Calculated properties

Within HSE06@PBE, zirconium(IV) chloride (ZrCl<sub>4</sub>) (P2/c) (at 8 GPa) is found to have a calculated smallest direct gap of 4.487 eV.
Y<sub>2</sub>ScInN<sub>4</sub> (P2/m) was studied in RPBE, where its calculated smallest direct gap equals 0.856 eV.
Within GW (G0W0 from PBE), CdBeF<sub>4</sub> (Cmmm) is found to have a calculated smallest direct gap of 7.544 eV.
A 2D slab of TiSn<sub>2</sub>S<sub>3</sub>Se<sub>3</sub> (+1% uniaxial strain along a shortest lattice vector, other dimensions held) was studied in HSE06, where its calculated smallest direct gap equals 1.346 eV.
Within PBE, Ge<sub>3</sub>Si<sub>5</sub> (Cm) (+3% biaxial strain in the (100) plane, other dimensions held) is found to have a calculated smallest direct gap of 0.543 eV.
Experiment gives AlAs (phase not stated) a smallest direct gap of 3.1 eV (2 K). Within GW (G0W0 from LDA), wurtzite aluminum arsenide (P6<sub>3</sub>mc) is found to have a calculated smallest direct gap of 2.123 eV.
matlockite-type BaFCl (P4/nmm) was studied in HSE06@PBE, where its calculated smallest direct gap equals 6.872 eV.
In experiments on Ta2O5 (Amm2), the band gap is 4.0 eV (powder, diffuse reflectance). tantalum(V) oxide (Ta<sub>2</sub>O<sub>5</sub>) (Cmmm) (started as Cmmm) was studied in HSEsol, where its calculated smallest direct gap equals 4.064 eV.
Al<sub>4</sub>As<sub>3</sub>Sb (R3m) (+3.6% biaxial strain in the (10-10) plane) was studied in HSEsol, where its calculated smallest direct gap equals 0.874 eV.
Au<sub>2</sub>GaAlS<sub>4</sub> (I-4) was studied in HSE06@PBE, where its calculated smallest direct gap equals 1.191 eV.
SnGeSi<sub>2</sub>O<sub>8</sub> (Pm) (-1% biaxial strain in the (010) plane) was studied in LDA, where its calculated smallest direct gap equals 2.794 eV.
Within B3LYP, Al<sub>3</sub>PAs<sub>2</sub> (P3m1) is found to have a calculated smallest direct gap of 3.301 eV.